At the SevenNet-0 (machine-learned potential) level, Sr3Zr2O7 (I4/mmm) shows an atomic volume of 15.5 A^3/atom.
According to PBEsol, alpha-CsPbI₃ (Pm3̄m) (at a pressure of 0.5 GPa) has an atomic volume of 47.8 A^3/atom. Experimentally, CsPbI3 (Pnma) at ambient pressure has a volume of 44.51 Å³/atom (295 K, diffraction).
At the MS2 level, trigonal Pd₂In₃ (P3̄m1) shows an atomic volume of 19.6 A^3/atom.
According to rev-vdW-DF2, monoclinic ordered AlTe₀.₂₅Se₀.₃₇₅S₀.₃₇₅ (Cm) ((100) in-plane biaxial strain of -2.25%) has an atomic volume of 24.7 A^3/atom.
At the rev-vdW-DF2 level, orthorhombic GeS ((100) in-plane biaxial strain of +3.6%) shows an atomic volume of 22.0 A^3/atom. Experiment gives unstrained GeS (Pnma) a volume of 20.54 Å³/atom (diffraction).
At the PBEsol level, dhcp Al (at a pressure of 1.5 GPa) shows an atomic volume of 16.0 A^3/atom. In the lab, Al (Fm-3m) at ambient pressure shows a volume of 16.41 Å³/atom (diffraction).
At the PBE level, orthorhombic ordered PbHf₀.₅Ti₀.₅O₃ (Pmm2) shows an atomic volume of 13.9 A^3/atom.
According to GFN1-xTB (tight binding), Pd (Fm-3m) (-2% biaxial strain in the (001) plane) has an atomic volume of 15.8 A^3/atom. Experimentally, unstrained Pd (Fm-3m) has a volume of 14.75 Å³/atom (diffraction).